| Compound | Space group | Case | Method | Volume [Å³ per atom] | expt. |
|---|---|---|---|---|---|
| CaSiF₆ | No. 225 | - | PBEsol | 15 | - |
| cubic ReO₃ | No. 221 | external pressure of 5 GPa | PBEsol | 13 | ReO3 (Pm-3m) at ambient pressure: volume = 13.02 Å³/atom (diffraction) |
| fcc Cu | - | -2.4% (001) biaxial strain | rVV10 | 12 | unstrained Cu (Fm-3m): volume = 11.79 Å³/atom (293 K, diffraction) |
| hcp Mg | No. 194 | - | PBEsol | 23 | volume = 23.79 Å³/atom (diffraction) |
| α-KHF₂ | - | - | PBE | 14 | volume = 13.68 Å³/atom (diffraction) |
| Pb₂SnS₂Se | No. 139 | +0.75% (001) biaxial strain | LDA | 25 | - |
| cubic LaH₂ | - | +1% (001) biaxial strain | LDA | 14 | unstrained LaH2 (Fm-3m): volume = 15.17 Å³/atom (diffraction) |
| A15 V₃Pt | - | - | r²SCAN | 14 | volume = 13.95 Å³/atom (diffraction) |
| AlBP₂ | No. 115 | external pressure of 5 GPa | r²SCAN | 15 | - |
| tetragonal PdO | No. 131 | external pressure of 15 GPa | PET-OMAD-S (machine-learned potential) | 11 | PdO (P42/mmc) at ambient pressure: volume = 12.23 Å³/atom (diffraction) |
| VSi₃ | No. 139 | - | r²SCAN | 13 | - |
| GaAl₂AsSb₂ | No. 8 | - | PBEsol | 27 | - |